IrPt3Ni4Si8 [Pm], +1.6% uniaxial strain along [100] by SevenNet-0 (machine-learned potential) => V/N 13.8 Å^3/atom
ordered Ti0.5Hf0.5C [P3m1] by r2SCAN+rVV10 => V/N 13.4 Å^3/atom
MgSeO4 [Cmcm] by PBEsol => V/N 12.2 Å^3/atom
Ca2CuNiO6 [P4/mmm] by PET-OMat-S (machine-learned potential) => V/N 11.1 Å^3/atom
Sr2HfSnO6 [P4/mmm] by PBE => V/N 14.1 Å^3/atom
Sc2InGaO6 [R3] by r2SCAN => V/N 11.5 Å^3/atom
MoZr2N3 [P-3m1] by PBEsol => V/N 11.1 Å^3/atom
Heusler Ni2MnSb by PBE => V/N 13.9 Å^3/atom [experiment: volume 13.50 Å³/atom (diffraction)]
NaBiO2 [C2/c] by PBE => V/N 16.1 Å^3/atom [experiment: volume 15.60 Å³/atom (diffraction)]
CdPbAs2 [P-4m2], external pressure of 2 GPa by PBE => V/N 29.8 Å^3/atom
TaW3Ag [Cm], at 2.5 GPa by PBEsol => V/N 16.0 Å^3/atom
LiLaTi2O6 [I-42m], external pressure of 4.5 GPa by RPBE => V/N 11.4 Å^3/atom
LaZn [Pm-3m] by r2SCAN => V/N 26.5 Å^3/atom [experiment: volume 26.37 Å³/atom (diffraction)]
AuNiVF6 [P4_2nm] by PBE+U => V/N 13.8 Å^3/atom
MgHfSi2O7 [C2], ε_biax = -1.2% in the (010) plane by r2SCAN+D3(BJ)-ATM => V/N 11.2 Å^3/atom
ordered Ta0.5Nb0.5N [P-6m2], external pressure of 6 GPa by vdW-DF-C09 => V/N 10.4 Å^3/atom
TaNbO5 [I4mm] by PBE => V/N 19.1 Å^3/atom
Sr2CaTa3O9 [Cmmm] by MACE-MPA-0 (machine-learned potential) => V/N 13.3 Å^3/atom
In6TeSe2S3 [Cm], [100] axis strained uniaxially by -2.4% by PET-MAD-S 1.6+D3(BJ) (machine-learned potential) => V/N 28.5 Å^3/atom
CdCrSeTe [R3m] by PBEsol => V/N 28.0 Å^3/atom
ordered GaP0.8As0.2 [Cm] by PBEsol => V/N 20.6 Å^3/atom
MnO2 [P4_2nm], external pressure of 8 GPa by MACE-MPA-0 (machine-learned potential) => V/N 9.3 Å^3/atom [experiment: MnO2 (P42/mnm) at ambient pressure: volume 9.30 Å³/atom (diffraction)]
Li4SrSe2I2 [P4/mmm], [110] axis strained uniaxially by +1% by PBEsol => V/N 27.5 Å^3/atom
ordered W0.875Mo0.125 [Pm-3] by PBEsol => V/N 15.9 Å^3/atom